DFT results

In experiments on EuPO4 (P21/c), b = 6.862 Å (diffraction, on the paper's own axes). LDA gives EuPO4 in P21/c a cell length a of 6.272 Å, a cell length b of 6.807 Å, a c lattice constant of 7.931 Å and a lattice angle β of 126.25 °.